Task: estimate the DFT-PBE result for HfZrCN [R3m].
Answer: density of states within about 0.2 eV of the Fermi energy 0.250 states/eV per atom

Measurements on unstrained Pb2FeTaO6 (alloy, R3m) find an ordered moment of 3.08 μB (for Fe, 10 K, neutron powder diffraction).
Q: What does DFT-PBEsol give for lead iron tantalate [Pmm2] (under biaxial strain of +2% in the (010) plane, other dimensions fixed) (remark: not the ground state)?
A: The density of states within about 0.2 eV of the Fermi energy is 0.175 states/eV per atom, the electron spin polarization in an energy window around EF is -52.62 % and the highest spin magnetic moment among all atomic sites is 3.632 μ_B.

Q: What does DFT-PBEsol give for WSnS2Se2 [P-6m2] (keeping the WVS2Se2 lattice)?
A: The density of states within about 0.2 eV of the Fermi energy is 0.151 states/eV per atom.

Q: What does DFT-PBEsol give for InAl2N3 [P3m1] (-2% uniaxial strain along [1-100])?
A: The average transverse strain is 0.545 %.

Q: What does SCAN give for chalcopyrite magnesium silicon phosphide (uniaxial [001] strain of +1.6%, laterally clamped)?
A: The average electron effective mass is 0.35 m_0.

Task: estimate the DFT-PBEsol result for CoPd3Ni2Si3 [I-4m2].
Answer: density of states within about 0.2 eV of the Fermi energy 0.662 states/eV per atom

Q: What does PBE+D3(BJ) give for CdSiN2 [P-6m2] (keeping the HgSiN2 lattice)?
A: The average nearest-neighbour interatomic distance is 1.978 Å and the average nearest-neighbor distance at the 3-coordinate Cd site is 1.978 Å.

Q: What does SevenNet-l3i5+D3(BJ) (machine-learned potential) give for a two-dimensional structure of vanadium disulfide (remark: without LO-TO splitting)?
A: The top zone-centre optical mode is 466 cm⁻¹.